ordered CdSnS1.5Se0.5 [R-3m, No. 166]; PBEsol; volume per atom 22.3 Å³ per atom
Zr2HfSiO8 [Pmmn, No. 59]; MACE-MPA-0 (machine-learned potential); volume per atom 11.7 Å³ per atom
TiMoS2Se2 [P3m1], +1.5% uniaxial strain along [11-20]; HSE06+D3(BJ); volume per atom 18.6 Å³ per atom
ordered Mg0.25Hg0.25Zn0.5Te0.25Se0.75 [Cm, No. 8], Cm-ordered, unlike-pair fraction 50%; HSE06; volume per atom 26.8 Å³ per atom
ordered Zn0.25Hg0.75S [R3m, No. 160]; HSE06; volume per atom 24.5 Å³ per atom
Al2Li [Fm-3m, No. 225]; r2SCAN; volume per atom 17.6 Å³ per atom
PtHf2Se3Te3 [Cm, No. 8], uniaxially strained by +0.8% along [100]; r2SCAN+D3(BJ); volume per atom 26.9 Å³ per atom
PbO2 [Pnma, No. 62], biaxially strained by -0.75% in the (010) plane; r2SCAN; volume per atom 13.3 Å³ per atom [expt.: unstrained PbO2 (P42/mnm): volume 13.88 Å³/atom (diffraction)]